Computed values

* Heusler Co₂MnGe: PBE formation energy per atom -0.2 eV atom⁻¹ [observed: formation enthalpy -127 kJ/mol (give or take 0.031, at 298 K, by direct synthesis calorimetry)]
* ZnSc2S4 [Fd-3m]: B3LYP V/N 21 Å^3/atom
* monoclinic Na₂B₈O₁₃ [P2₁/c]: r2SCAN V/N 10 Å^3/atom [observed: volume 10.47 Å³/atom (diffraction)]
* alpha-Ta2C [P-3m1]: AM05 V/N 14 Å^3/atom [observed: volume 13.77 Å³/atom (293 K, diffraction)]
* wurtzite ZnO [P6₃mc]: HSEsol (remark: the highest of several in any direction) ωLO(q → 0) 599 cm^-1 [observed: zone-centre LO phonon 591 cm⁻¹ (wurtzite, E1, bulk, Raman spectroscopy)]
* CuSO4·5H2O [P-1]: r2SCAN+D3 total magnetic moment per atom 0.0 Bohr magnetons per atom
* matlockite-type BaClF: optB86b-vdW formation energy per atom -3.5 eV atom⁻¹
* tetragonal Na₂ZnGe₂Se₆ [I4/mcm], on the r2SCAN+rVV10 structure: HISS calculated band gap Eg 2.6 eV [observed: Na2ZnGe2Se6 (tetragonal): band gap 2.36 eV]
* 211 MAX phase Ta₂AlC: LAK (remark: the same as without the splitting, since it is a metal in LAK) highest Γ-point phonon frequency including LO-TO splitting 667 cm^-1
* monoclinic InSb₂S₄Cl [C2/m]: PBE a-axis length 20.552 Å, b-axis lattice constant 3.896 Å, c lattice constant 12.002 Å, angle between the a and c axes 120.04 degrees [observed: a = 19.877, b = 3.852, c = 11.484 Å (293 K, X-ray diffraction, on the paper's own axes)]
* triclinic NaSi₃BO₈ [P1̄]: HSE06 C33 114 GPa, C44 59.8 GPa, C66 38.2 GPa
* corundum-type Mg₄Ta₂O₉: B3LYP calculated smallest valence-to-conduction band separation at the same k-point 6.26 eV
* orthorhombic LaNi [Cmcm]: r2SCAN0 V/N 23 Å^3/atom
* wurtzite BeO [P63mc]: AM05 isotropic shear modulus 154 GPa, isotropic modulus of elasticity E 372 GPa, polycrystalline Poisson's ratio ν 0.209, C11 431 GPa, C12 120 GPa, C13 86.9 GPa [observed: shear modulus 143 GPa (ceramic, not fully dense, 2.84 g/cm3, ultrasonic velocity), Young's modulus 310 GPa (wurtzite, ceramic, 298 K), Poisson's ratio 0.26 (ceramic, 99.5% BeO), C11 470 GPa (bromellite, 298 K), C12 126.5 GPa (wurtzite, single crystal, 298 K, adiabatic), C13 88.4 GPa (bromellite, single crystal)]
* sanmartinite (ZnWO₄): LDA calculated smallest valence-to-conduction band separation at the same k-point 2.87 eV
* triclinic Fe₂B₂O₅ [P1̄]: MS2 V/N 10 Å^3/atom
* perovskite YTiO3 [Pnma]: revPBE formation energy per atom -3.0 eV atom⁻¹
* P-phase NaNbO₃ [Pbcm]: HSEsol formation energy per atom -2.6 eV atom⁻¹ [observed: formation enthalpy -1315.9 kJ/mol (298 K)]
* CoGa2O4 [Imma]: MS2 V/N 10 Å^3/atom
* orthorhombic Sr₂SnSe₅ [P2₁2₁2]: r2SCAN+D4 formation energy per atom -1.4 eV atom⁻¹
* NiNb2O6 [Pbcn]: revTPSS formation energy per atom -2.2 eV atom⁻¹
* monoclinic Ba(N₃)₂ [P2₁/m]: RPBE V/N 18 Å^3/atom
* hetaerolite (ZnMn₂O₄): rVV10 calculated smallest valence-to-conduction band separation at the same k-point 0.93 eV [observed: band gap 1.7 eV (spinel, p-type)]
* orthorhombic Si₂ON₂ [Cmc2₁]: PET-OMat, Reuss's bound at 300 K, on a structure that the potential relaxed and DFT didn't compression modulus 133 GPa